Calculated properties

Calculations on Hg5SSe2Te2 [R3m] with Stillinger-Weber (force field) yield a mean atomic volume of 29.6 Å³ per atom.

With WC, we obtain for Pb2HfTiO6 [P4/mmm] (at 4.5 GPa) a calculated band-gap energy of 1.61 eV.

In experiments on GaSe (phase not stated), the hole mass is 0.5 m_e (density-of-states, approximate value, p-type, Hall constant). Calculations on 3R-gallium selenide with optB88-vdW yield a directionally averaged hole effective mass (harmonic mean) of 0.165 m₀.

Calculations on ordered Ga0.5Al0.5P [R3m] (+1.5% uniaxial strain along [1-100]) with PBE (remark: doubtful) yield an electron band mass of 0.32 m₀.

Calculations on Ta3CN2 [Imm2] with PW91 yield a D(E) averaged from about 0.4 eV below to about 0.4 eV above E_F of 0.233 states/eV per atom.

Calculations on MoGeSi [Cmmm] with r²SCAN yield a D(E) averaged from about 0.2 eV below to about 0.2 eV above E_F of 0.098 states/eV per atom.

With optB88-vdW, we obtain for rock salt indium monoselenide a mean atomic volume of 26.0 Å³ per atom.

Calculations on BaLaFe2O6 [Fm-3m] (-1% uniaxial strain along [111]) with SevenNet-l3i5 (machine-learned potential) yield a mean atomic volume of 12.5 Å³ per atom.

Calculations on Cu4In3GaO8 [P-3m1] (+0.75% biaxial strain in the (0001) plane) with PBEsol yield an a of 3.249 Å, a c of 23.00 Å, a density of 6.290 g cm⁻³, an average nearest-neighbor distance of 1.908 Å, a d_min(Cu–first shell) of 1.827 Å and a longest Cu–neighbour distance in the first coordination sphere of 1.828 Å.

With PBE+U, we obtain for Gd2NiP2 [P6_3/mmc] a formation enthalpy of -1.33 eV per atom.

With PBEsol+D3(BJ), we obtain for Al5NAs4 [R3m] a calculated band-gap energy of 0.00 eV.

With PBE+U, we obtain for VAlO3 [R-3] (remark: doubtful: it includes the strain energy of another functional's geometry) a ΔE relative to R32 of -143.3 meV per atom.

Calculations on a sheet of WSeS with PBEsol (remark: doubtful) yield a conduction band minimum below the vacuum level of 3.29 eV.

Calculations on BaPd2Bi2 [P4/mmm] with rev-vdW-DF2 yield a D(E) averaged from about 0.2 eV below to about 0.2 eV above E_F of 0.648 states/eV per atom.

When Rb2PtI6 (Fm-3m) is measured, the band gap is 1.33 eV (powder). With PBEsol, we obtain for cubic rubidium hexaiodoplatinate a calculated band-gap energy of 0.23 eV.

With PBE+D3, we obtain for Ga4Te2SeS [P3m1] (remark: doubtful: it includes the strain energy of another functional's geometry) a formation enthalpy of -0.47 eV per atom.